{"formula": "RbMgSb", "sg": "P4/nmm", "xc": "HSE06", "V/N [Å3/atom]": 34.2}
{"formula": "V7W5", "sg": "Cmmm", "case": "with the lattice vectors of Ta7W5", "xc": "PBEsol", "density of states within about 0.4 eV of the Fermi energy [states/eV per atom]": 1.300}
{"formula": "Be2SnGePAs3", "sg": "P1", "case": "at p = 1 GPa", "xc": "HLE17", "computed band gap [eV]": 1.20}
{"formula": "RbCaSbBr6", "sg": "P312", "xc": "HSE06", "second-order elastic constant C33 [GPa]": 10.39, "second-order elastic constant C44 [GPa]": 4.55, "Voigt-Reuss-Hill Poisson ratio ν_VRH": 0.323, "polycrystalline longitudinal sound velocity [km/s]": 2.247, "polycrystalline transverse sound velocity [km/s]": 1.149, "elastic Debye temperature θD [K]": 111.7}
{"formula": "Ba2YZrO6", "sg": "C2/m", "case": "at p = 15 GPa", "xc": "PBEsol", "V/N [Å3/atom]": 14.0}
{"formula": "GaNbO4", "sg": "P2/c", "xc": "PBEsol", "average electron effective mass [m0]": 1.05}
{"formula": "FeNi6Ge", "sg": "P4/mmm", "case": "uniaxial strain ∥ [001]: -0.8%", "xc": "PBEsol", "density of states within about 0.2 eV of the Fermi energy [states/eV per atom]": 0.758, "degree of spin polarisation around EF [%]": -38.65, "largest atomic spin magnetic moment [Bohr magnetons]": 2.871, "MCA energy (positive for easy-axis anisotropy) [meV atom⁻¹]": 0.011, "magnetocrystalline anisotropy energy density (positive for an easy axis) [MJ/m³]": 0.161, "mL (most magnetic element) [Bohr magnetons]": 0.051}
{"formula": "Sc2IrCo", "sg": "Fm-3m", "xc": "r²SCAN", "remark": "doubtful: it includes the strain energy of another functional's geometry", "relative energy taking the P4/mmm atomic ordering with 67% unlike-species pairs as zero [meV atom⁻¹]": -19.86}
{"formula": "MgCu2Cl6", "sg": "C2/m", "xc": "r2SCAN+rVV10", "average Cu-site bond length (6 nearest neighbors) [Å]": 2.436}
{"formula": "Cd3ZnSSe3", "sg": "P3m1", "case": "uniaxial strain ∥ [1-100]: -0.75%", "xc": "PBE0-1/3", "computed smallest direct gap [eV]": 2.773}
{"formula": "MnAgCuAl", "sg": "F-43m", "case": "+1% (001) biaxial strain", "xc": "r²SCAN", "magnetic moment [μ_B/atom]": 0.99}
{"formula": "Cs2TiBr4I2", "sg": "Immm", "xc": "PBEsol", "remark": "without LO-TO splitting", "top zone-centre optical mode [1/cm]": 254}
{"formula": "Ti3VC3", "sg": "Cmcm", "xc": "BLYP", "remark": "doubtful: it includes the strain energy of another functional's geometry", "formation energy per atom [eV atom⁻¹]": -0.83}
{"formula": "TiNiSi3", "sg": "Cmmm", "xc": "BEEF-vdW", "V/N [Å3/atom]": 14.3}
{"formula": "Mo5Cr", "sg": "C2/m", "case": "-0.5% uniaxial strain along [010]", "xc": "r²SCAN", "distance from chromium to the furthest atom in its first coordination sphere [Å]": 2.667, "mean lateral strain ε_lat [%]": 0.124}
{"formula": "Li14P2N6O3", "sg": "P-3", "case": "+1.2% (0001) biaxial strain", "xc": "PBEsol", "remark": "doubtful", "direction-averaged hole mass mh (harmonic mean) [m0]": 2.473}
{"formula": "PdCoO2 delafossite", "case": "[1-100], [0001] shear strain component = +4.5%", "xc": "PET-OMAD-S (machine-learned potential)", "strain energy Es [meV atom⁻¹]": 3.554, "shearing stress (τ) [GPa]": 2.663}
{"formula": "Li2Al2SiS6", "sg": "Cc", "case": "on the lattice of Li2Ga2SiS6", "xc": "r2SCAN+SOC", "remark": "doubtful", "direction-averaged hole mass mh (harmonic mean) [m0]": 0.992}
{"formula": "Na2MnSnO4", "sg": "P2/m", "case": "ferromagnetic", "xc": "r²SCAN", "formation energy per atom [eV atom⁻¹]": -1.94}
{"formula": "LiTlBr2Cl2", "sg": "Cm", "xc": "r²SCAN", "remark": "doubtful: it includes the strain energy of another functional's geometry", "formation energy per atom [eV atom⁻¹]": -1.18}
{"formula": "NbIrCo", "sg": "P6_3/mmc", "xc": "PBEsol", "formation energy per atom [eV atom⁻¹]": -0.42}
{"formula": "TaMo7", "sg": "P4/mmm", "xc": "PET-MAD-S 1.6 (machine-learned potential)", "lowest zone-centre optic mode frequency (negative when imaginary) [1/cm]": 115.4}
{"formula": "Sc2O3", "sg": "P-3m1", "xc": "LDA", "V/N [Å3/atom]": 10.5, "measured": "Sc2O3 (Ia-3): volume 11.96 Å³/atom (diffraction)"}
{"formula": "VFe", "sg": "P4/mmm", "xc": "r²SCAN", "remark": "doubtful", "density of states within about 0.2 eV of the Fermi energy [states/eV per atom]": 0.772, "mean Fermi velocity ⟨vF⟩ [10⁵ m/s]": 4.358, "degree of spin polarisation around EF [%]": 1.90, "largest atomic spin magnetic moment [Bohr magnetons]": 2.470, "measured": "VFe (Pm-3m): ordered moment 0.91 μB (for Fe, ordered alloy, average Fe moment)"}